Computed values

With BEEF-vdW, we obtain for SrRuO3 in I4/mcm (at 1.5 GPa) a net moment of 0.40 μB/atom. Measurements on SrRuO3 (Pnma) find a net moment of 0.324 μB/atom (roughly, extrapolated to 0 K, by SQUID magnetometry, on a single crystal).
With DFT (r2SCAN), we obtain for delta′-Ti2N in I41/amd (+0.75% biaxial strain in the (110) plane) a lattice constant a of 4.138 Å, a lattice constant c of 8.930 Å, a density of 4.768 g/cm³, a mean distance to the nearest neighbour of 2.060 Å, a shortest distance from Ti to its first shell of neighbours of 2.060 Å and a longest distance from Ti to its first shell of neighbours of 2.076 Å. Measurements on unstrained Ti2N (P42/mnm) find a density of 4.91 g/cm³ (X-ray density). Measurements on unstrained Ti2N (δ', I41/amd) find a = 4.14, c = 8.805 Å (298 K, nominal composition, outside single-phase range).